Calculated properties

Calculations on CaPd2As2P2 (space group Immm, orthorhombic) with optB86b-vdW yield a density of electronic states g(E) within roughly 0.4 eV on either side of the Fermi level of 0.272 states/eV per atom. Calculations on Ba2CuPdSn6 (space group Amm2, orthorhombic) with optB88-vdW yield a density of electronic states g(E) within roughly 0.4 eV on either side of the Fermi level of 0.352 states/eV per atom. With DFT (PBEsol), we obtain for FeTi (space group R-3m, rhombohedral) a density of electronic states g(E) within roughly 0.4 eV on either side of the Fermi level of 0.469 states/eV per atom, a Hill shear modulus of 102.7 GPa, a VRH Young's modulus of 265.0 GPa, a largest normal-mode wavenumber at the simulation cell's Brillouin-zone center of 292.2 1/cm, an isotropic Poisson ratio (VRH) of 0.290 and a polycrystalline P-wave velocity of 7.061 km s⁻¹. With optB88-vdW, we obtain for Mo2S3Se (space group Imm2) a density of electronic states g(E) within roughly 0.4 eV on either side of the Fermi level of 0.551 states/eV per atom. Calculations on VMoN2 (space group P312, trigonal) with r2SCAN-L yield a density of electronic states g(E) within roughly 0.4 eV on either side of the Fermi level of 0.493 states/eV per atom. With WC, we obtain for La3ScO (space group Pm-3m, cubic) a density of electronic states g(E) within roughly 0.4 eV on either side of the Fermi level of 1.064 states/eV per atom. Calculations on manganese mononitride (space group I4/mmm, tetragonal) with optB88-vdW yield a density of electronic states g(E) within roughly 0.4 eV on either side of the Fermi level of 0.554 states/eV per atom and a maximum atom-resolved spin moment of 2.994 μ_B. When MnN (theta-MnN, tetragonally distorted NaCl type, I4/mmm) is measured, the ordered moment is 3.3 μB (for Mn, 300 K, neutron powder diffraction). With AM05, we obtain for HfV2Mn (space group Immm) a density of electronic states g(E) within roughly 0.4 eV on either side of the Fermi level of 1.062 states/eV per atom. With HSE06 hybrid DFT, we obtain for Mg2Lu3In (space group P-3m1, trigonal) a density of electronic states g(E) within roughly 0.4 eV on either side of the Fermi level of 0.560 states/eV per atom and a largest normal-mode wavenumber at the simulation cell's Brillouin-zone center of 230.3 1/cm. With r2SCAN+D3(BJ), we obtain for VSn (space group Cmmm, orthorhombic) a density of electronic states g(E) within roughly 0.4 eV on either side of the Fermi level of 0.688 states/eV per atom. With DFT (PBEsol), we obtain for Ir5Pt (space group P4/mmm, tetragonal) a density of electronic states g(E) within roughly 0.4 eV on either side of the Fermi level of 1.035 states/eV per atom. Calculations on V5Ni (space group P2/m, monoclinic) with r2SCAN+rVV10 yield a density of electronic states g(E) within roughly 0.4 eV on either side of the Fermi level of 1.187 states/eV per atom. With r2SCAN+rVV10, we obtain for Ta4Nb4CoRu (space group Cmmm, orthorhombic) a density of electronic states g(E) within roughly 0.4 eV on either side of the Fermi level of 0.681 states/eV per atom, a spin polarization near the Fermi level of 10.12 %, a maximum atom-resolved spin moment of 1.532 μ_B and a mixing enthalpy with respect to I4/mmm Ta2Nb2Ru and I4/mmm Ta2Nb2Co of -14.46 meV per atom. With HSE06 hybrid DFT, we obtain for TiMoSi (space group Ima2) a density of electronic states g(E) within roughly 0.4 eV on either side of the Fermi level of 0.507 states/eV per atom, a Hill shear modulus of 115.7 GPa, a VRH Young's modulus of 293.1 GPa, a largest normal-mode wavenumber at the simulation cell's Brillouin-zone center of 478.8 1/cm, a mixing enthalpy with respect to I4/mcm Ti2Si and I4/mcm Mo2Si of -66.36 meV per atom and an isotropic Poisson ratio (VRH) of 0.267. Calculations on FeC2N2Se2 (space group C2/m, monoclinic) with OFR2 (remark: not the ground state; doubtful: the run may have ended in a false, metastable or unconverged electronic or spin state) yield a density of electronic states g(E) within roughly 0.4 eV on either side of the Fermi level of 0.364 states/eV per atom, a spin polarization near the Fermi level of -83.13 % and a maximum atom-resolved spin moment of 3.421 μ_B. Calculations on NbWMo3 (space group Cmcm, orthorhombic) with DFT-LDA yield a density of electronic states g(E) within roughly 0.4 eV on either side of the Fermi level of 0.497 states/eV per atom. Calculations on LuWO4 (space group P2/c, monoclinic) with r2SCAN meta-GGA yield a density of electronic states g(E) within roughly 0.4 eV on either side of the Fermi level of 0.382 states/eV per atom. Calculations on VCr7 (space group Pm-3, cubic) with HSE06 hybrid DFT yield a density of electronic states g(E) within roughly 0.4 eV on either side of the Fermi level of 0.580 states/eV per atom, a largest normal-mode wavenumber at the simulation cell's Brillouin-zone center of 360.6 1/cm and a ΔE_mix vs. Pm-3n Cr and Pm-3n V of 10.10 meV per atom. Calculations on CdO (space group Fm-3m) with vdW-DF3-opt1 yield a density of electronic states g(E) within roughly 0.4 eV on either side of the Fermi level of 0.310 states/eV per atom. Calculations on Sc4HfTiIn6 (space group I4/mmm, tetragonal) ((001) plane strained biaxially by +2.25%) with HSE06 hybrid DFT yield a density of electronic states g(E) within roughly 0.4 eV on either side of the Fermi level of 0.418 states/eV per atom, a spin polarization near the Fermi level of 41.28 % and a maximum atom-resolved spin moment of 1.360 μ_B. With SCAN, we obtain for NaFeS2 (space group C2/m, monoclinic) (remark: not the ground state; doubtful) a density of electronic states g(E) within roughly 0.4 eV on either side of the Fermi level of 0.612 states/eV per atom. With HSE06 hybrid DFT, we obtain for Ta2Ni4Al5Ge (space group I4/mmm, tetragonal) a density of electronic states g(E) within roughly 0.4 eV on either side of the Fermi level of 0.233 states/eV per atom and a mixing enthalpy with respect to P4/mmm TaNi2Al3 and P4/mmm TaNi2Ge3 of -13.30 meV per atom. Calculations on Zr6Al3CN2 (space group C2/m, monoclinic) with AM05 yield a density of electronic states g(E) within roughly 0.4 eV on either side of the Fermi level of 0.374 states/eV per atom. With DFT (PBEsol), we obtain for PtNi3 (space group R-3m) a density of electronic states g(E) within roughly 0.4 eV on either side of the Fermi level of 1.520 states/eV per atom, a spin polarization near the Fermi level of -49.37 %, a largest normal-mode wavenumber at the simulation cell's Brillouin-zone center of 274.8 1/cm and a maximum atom-resolved spin moment of 0.663 μ_B. Calculations on Ca2Y4Pt5Au (space group I4/mmm, tetragonal) with DFT (PBEsol) yield a density of electronic states g(E) within roughly 0.4 eV on either side of the Fermi level of 0.513 states/eV per atom and a mixing enthalpy with respect to P4/mmm CaY2Au3 and P4/mmm CaY2Pt3 of 8.686 meV per atom. With HSEsol, we obtain for CrTaAs2 (space group P-3m1, trigonal) a density of electronic states g(E) within roughly 0.4 eV on either side of the Fermi level of 0.354 states/eV per atom, a largest normal-mode wavenumber at the simulation cell's Brillouin-zone center of 268.4 1/cm and a maximum atom-resolved spin moment of 3.403 μ_B. With DFT (PBEsol), we obtain for WVC2 (space group P-6, hexagonal) a density of electronic states g(E) within roughly 0.4 eV on either side of the Fermi level of 0.409 states/eV per atom, a Hill shear modulus of 140.5 GPa, a VRH Young's modulus of 366.3 GPa, a C11 of 479.6 GPa, a C12 of 237.2 GPa and a C13 of 175.9 GPa. Calculations on TaRuCoPt (space group P2/m, monoclinic) with DFT-LDA yield a density of electronic states g(E) within roughly 0.4 eV on either side of the Fermi level of 0.816 states/eV per atom. With PBEsol+SOC, we obtain for ScCoIr2B2 (space group Cccm) a density of electronic states g(E) within roughly 0.4 eV on either side of the Fermi level of 0.471 states/eV per atom. Calculations on Hf2SnPtSe8 (space group P2/m) (-2.4% uniaxial strain along [100]) with vdW-DF-cx yield a density of electronic states g(E) within roughly 0.4 eV on either side of the Fermi level of 0.257 states/eV per atom. Calculations on Ta2V4C3N3 (space group P3m1) with DFT (PBEsol) yield a density of electronic states g(E) within roughly 0.4 eV on either side of the Fermi level of 0.524 states/eV per atom, a Hill shear modulus of 151.1 GPa, a VRH Young's modulus of 393.0 GPa, a C11 of 584.5 GPa, a C12 of 195.9 GPa and a C13 of 188.9 GPa. With DFT-LDA, we obtain for CaMgGe3 (space group Pmn2_1, orthorhombic) a density of electronic states g(E) within roughly 0.4 eV on either side of the Fermi level of 0.276 states/eV per atom.